Simulation summary

r2SCAN, from the optical spectrum predicts that YPtGe in Pnma has a ħω_p (Drude) of 4.11 eV.

r²SCAN predicts that LaRuGe in P4/nmm, tetragonal has a formation energy from the elements of -0.74 eV/atom.

r2SCAN+rVV10 predicts that Ta₄MoTe₂ in I4/mmm, tetragonal has a bandwidth of hyperbolic dispersion of 0.00 eV, a chroma C* of 3, a CIE 1976 lightness (L*) of 78, an a* (CIE 1976 L*a*b*) of -1, a CIELAB yellow-blue coordinate b* of 3 and a minimum principal-axis plasma energy ħω_p,min of 1.34 eV.

r²SCAN predicts that BaPt₂O₄ in P1̄, triclinic has an atomic volume of 14.4 Å3/atom.

r²SCAN gives lead hafnium oxide in Ima2, orthorhombic a hole effective mass in the heaviest direction of 1.64 m₀, a vertical energy spacing from the valence band edge to the next band below of 0.56 eV, a smallest vertical gap to the next band up among states near the conduction band edge of 1.37 eV, a smallest energy separation to the next band among states near the valence band maximum of 0.44 eV, a splitting between the spin-up and spin-down conduction band minima of 0.00 eV and a depth of the highest opposite-spin valence state below the valence band maximum of 0.00 eV.

GGA-PBEsol predicts that YbRu2As2 in I4/mmm has a 300 K nanowire resistivity for a square cross section 8 nm on a side of 23.8 micro-ohm cm.

r²SCAN predicts that SrZn in P6₃/mmc, hexagonal has a theoretical energy gap of 0.00 eV.

r²SCAN predicts that LiNiAlSi in F-43m has a resistivity ρ at 300 K of 14.6 micro-ohm cm.

r2SCAN+rVV10 gives SrPt2As2 in P4/nmm a crystal density of 10.54 g/cm3, an energy relative to competing phases of 70 meV atom⁻¹, an E_coh of 4.90 eV/atom and a density of states at the Fermi level of 0.60 per eV per atom.

r2SCAN+rVV10 gives RbMgSb in P63/mmc a net magnetization of 0.00 μB per atom.

r2SCAN+rVV10 predicts that KTh₂Sb₄Te₂ in I4/mmm, tetragonal has a net magnetization of 0.00 μB per atom.

rev-vdW-DF2 predicts that Cs₂Cu₂GeS₄ in C222, orthorhombic has a theoretical energy gap of 1.35 eV.

Boltzmann equation in r2SCAN gives sodium tetrafluoroaurate(III) in I4/mcm, tetragonal (temperature: 300) a r2SCAN direction-averaged lattice thermal conductivity κL at 300 K of 1.54 W/mK.

HSE06 with spin-orbit coupling gives orthorhombic stannous sulfide in Pnma, orthorhombic an offset of the lowest direct bandgap above the fundamental bandgap (HSE06 hybrid functional with spin–orbit interaction) of 0.21 eV and a SOC-induced band gap narrowing (HSE06) of 0.02 eV.

PBEsol, for the best-conducting or the mean polarisation gives Li₂NiGe in F4̄3m, cubic (wavelength: 633, thickness: 10) an energy of the first plasmon for the polarisation of highest conductivity or averaged over polarisations of 14.57 eV.

r²SCAN predicts that SrRh₂P₂ in I4/mmm, tetragonal has a solar-weighted absorptance of a planar surface of 50 %, a −Re(ε)/Im(ε) at a wavelength of 532 nm of 0.00, a R at 532 nm of 36 %, a light transmittance τv of a layer of thickness 10 nm under daylight illumination of 41 %, a difference in reflectivity between polarization directions at a wavelength of 532 nm of 10 points and a second-highest principal plasma energy divided by the highest of 1.

Boltzmann equation in PET-MAD, on a structure that the potential relaxed and DFT didn't predicts that Li2GeS3 in Cmc21 (temperature: 300) has a wave-like tunneling fraction of κL at 300 K from the Boltzmann transport equation with a machine learning potential of 2 %, a four-phonon scattering fraction for heat-carrying phonons at 300 K (BTE, MLIP) of 15 % and a Λ at κ_cum/κL = 0.5 (MLP-based phonon BTE, 300 K) of 44.3 nm.

r2SCAN+rVV10 predicts that iron(III) oxide-hydroxide in R3m, rhombohedral has a maximum magnetic moment on an individual atom of 3.83 Bohr magnetons, a magnetization of 0.00 T and an energy of the lowest non-ferromagnetic order relative to the ferromagnetic state of -86 meV per magnetic atom. In experiments on FeO(OH) (α (goethite), Pnma), the ordered moment is 4 μB (for Fe). In experiments on FeO(OH) (α, goethite, Pnma), the saturation magnetisation is 0.0025 T (298 K, approximate, weak ferromagnetism of antiferromagnet).

DD-r2SCANH with spin-orbit coupling gives LaThTaO₆ in P321, trigonal a theoretical energy gap of 6.73 eV.

r²SCAN predicts that thorium hexaboride in Pm3̄m, cubic has an electrical resistivity due to phonon scattering at 300 K in the direction of highest conductivity, calculated with r²SCAN of 6.66 micro-ohm cm, a resistivity anisotropy ρ_max/ρ_min (r2SCAN) of 1, an electrical resistivity due to phonon scattering at 77 K, calculated with Ziman's formula and the r2SCAN functional of 0.91 micro-ohm cm, a r2SCAN phonon-limited TCR at 300 K of 0.48 % per K, a τ_Drude (300 K, r2SCAN) of 16.9 fs and a plasma energy ħω_p (r2SCAN) of 6.59 eV.

r²SCAN predicts that lead dibromide in P321, trigonal has a theoretical energy gap of 3.04 eV. As measured, PbBr2 (Pnma) has a band gap of 4.1 eV (8 K, two-photon excitation spectroscopy).

r²SCAN gives Th2COCl2 in P-4m2 (temperature: 300) a r2SCAN Boltzmann-transport lattice thermal conductivity κl along the best-conducting direction at 300 K of 5.63 W/mK, a lattice thermal conductivity along the least conductive direction at 300 K (r2SCAN) of 1.33 W/mK, a maximum-to-minimum directional phonon thermal conductivity ratio at 300 K from the r²SCAN functional of 4.2, a κL (avg., isotopically pure, 300 K, r2SCAN-BTE) of 4.22 W/mK, a mode-averaged phonon linewidth normalized by frequency at 300 K with the r2SCAN meta-GGA of 2.3 % and a fraction of the phonon thermal conductivity carried by interband tunneling at 300 K (r2SCAN BTE) of 4 %.

anisotropic Eliashberg theory in PBEsol predicts that moncheite (platinum ditelluride) has a Tc obtained by solving the anisotropic Eliashberg equations of 0.0 K.

r²SCAN predicts that InTaS₂ in P6̄m2, hexagonal has a lowest Drude plasma frequency in any crystal direction of 2.86 eV, an intraband plasma frequency maximised over crystal directions of 4.04 eV, a root-mean-square Fermi speed ⟨v_F²⟩^(1/2) of 5.67 10⁵ m/s, a ρ × λ of 21.9 10⁻¹⁶ Ω m², a ρλ along the best axis of 18.1 10⁻¹⁶ Ω m² and a resistivity scaling figure of merit ρ0 × λ (worst axis) of 38.0 10⁻¹⁶ Ω m².